Calculations on As<sub>5</sub>Ni<sub>3</sub>Te (No. 31) with DFT-r2SCAN yield a mean atomic volume of 17.3 Å^3/atom.
With DFT-r2SCAN, we obtain for BeB2O4 (P-42m) a mean atomic volume of 6.8 Å^3/atom.
With DFT-r2SCAN, we obtain for CrIn<sub>2</sub>STe<sub>3</sub> (No. 59) a mean atomic volume of 33.2 Å^3/atom.
Experiment gives Al2O5Si (P-1) a volume of 9.13 Å³/atom (diffraction). Calculations on Al<sub>2</sub>O<sub>5</sub>Si (No. 4) with r2SCAN0 yield a mean atomic volume of 9.0 Å^3/atom.